Computed values

[r²SCAN+U with the gap of HSE06, with independent particles] Ca₈Fe₅Al₃O₂₀ in P1, triclinic: film k at 248 nm = 0.56, film RI at 248 nm = 2.31
[r2SCAN meta-GGA] Mn₂Co in I4/mmm, tetragonal: G-modulus = 94 GPa, Young's modulus E = 225 GPa
[phonons alone in r²SCAN, at 300 K] Ca₃YIn₄ in Im-3m, cubic: r2SCAN electron mean free path at 300 K = 7.7 nm
[r2SCAN meta-GGA] Na₃GaS₃ in P2₁/c, monoclinic: low-frequency dielectric constant = 9.4
[HSE06 hybrid DFT] Ga₄Sb₂O₉ in Pbam, orthorhombic: calculated min. direct gap = 4.12 eV, calculated band-gap energy (incl. SOC) = 4.04 eV
[r²SCAN+rVV10] BiGeTe₃ in P-31m, trigonal: G-modulus = 13 GPa, Young's modulus E = 33 GPa
[Boltzmann equation in r²SCAN+rVV10] ordered BeTe₀.₇₅Se₀.₂₅ in P-4m2, tetragonal: coherence fraction κC/(κP + κC) at 300 K from r2SCAN BTE calculations = 0.18 %, r2SCAN Boltzmann-transport lattice thermal conductivity anisotropy (highest/lowest direction) at 300 K = 1.42, lattice thermal conductivity along the least conductive direction at 300 K (BTE, r2SCAN) = 33.18 W/m·K, mean relative spectral width of the phonon modes at 300 K from Boltzmann transport theory at the r²SCAN level = 0.32 %, lattice thermal conductivity (κxx + κyy + κzz)/3 at 300 K (r2SCAN, BTE) = 42.36 W/m·K
[harmonic phonons (r²SCAN+U, with PBEsol+U's Born charges)] LiGdUF₈ in I-4, tetragonal: mean phonon wavenumber at the r²SCAN+U level = 258 cm-1, zero-point energy (r2SCAN+U) = 47.9 meV/atom, maximum phonon frequency (r2SCAN+U) = 530 cm-1, ⟨F⟩_F (r2SCAN+U) = 99 N/m, F phonon band center from r2SCAN+U = 274.2 cm-1
[evGW0 from r²SCAN] In₂GeS in I-42d, tetragonal: minimum direct band gap (evGW0) = 0.58 eV
[r²SCAN+U] CoMnV₄O₁₂ in C2, monoclinic: atomic volume = 13.7 Å^3/atom
[AMSET (on r²SCAN's bands)] Mg3CdO4 in Cmmm: photodiode electron mobility μn = 182.1 cm² V⁻¹ s⁻¹, hole drift mobility in the photodiode = 20.7 cm² V⁻¹ s⁻¹
[r2SCAN meta-GGA] KSmMo₂O₈ in I-4, tetragonal: bulk modulus K = 82 GPa
[r2SCAN meta-GGA] BaAg₂O₂ in I4₁/amd, tetragonal: atomic volume = 18.5 Å^3/atom
[r²SCAN+rVV10] ordered Mg₀.₅Cd₀.₅S in Pmn2₁, orthorhombic: ρ = 3.52 g/cc, energy above the convex hull of competing phases = 31 meV/atom, E_coh per atom = 3.54 eV/atom
[r2SCAN meta-GGA] Hf₇B₆CN₂ in Cmmm, orthorhombic: G-modulus = 188 GPa, Young's modulus E = 449 GPa
[r²SCAN with the coupling to phonons] Cu₂TeBr in P4mm, tetragonal: linear specific heat coefficient at the r2SCAN level = 3.92 mJ/(mol K²)
[HSE06 hybrid DFT] Ag2InBSe4 in I-4: calculated min. direct gap = 1.67 eV
[r2SCAN meta-GGA] Zr₆C₂N (1 0 -1) surface in C2/m, monoclinic: E_surf = 1.71 J/m²
[r²SCAN+rVV10] W3MoS8 in P-6m2: lattice thermal conductivity along the most conductive direction at 300 K (BTE, r2SCAN) = 184.19 W/m·K, gain in phonon thermal conductivity at 300 K on removing isotope scattering (r2SCAN with a dispersion correction) = 33.3 %
[r²SCAN+rVV10] CaPdIn₂ in Cmcm, orthorhombic: E_form = -0.71 eV/atom
[r²SCAN+rVV10] LaPtSn in P-62m, hexagonal: atomic volume = 23.6 Å^3/atom [experimental value: LaPtSn (Pnma): volume 23.63 Å³/atom (diffraction)]
[Meep, on r²SCAN] LaGdO₂ in R-3m, rhombohedral: image contrast of the mask's dense lines = 99.9 %, mask's best-focus shift between two pitches = 16.4 nm
[r2SCAN meta-GGA] Ca2Ni7P4 in Pmn21, (010) surface, no spin: work function Φ = 3.04 eV
[ensemble Monte Carlo (on r²SCAN's valleys corrected by HSE06, with an input set by hand)] Ag2CdSiTe2Se2 in C2, bands: hse06, direction: fastest, kelvin: 300, field: 20, length: 50, alpha: 5, height: 0.17 (remark: with an input chosen by hand): Monte Carlo electron mobility along the field = 840 cm² V⁻¹ s⁻¹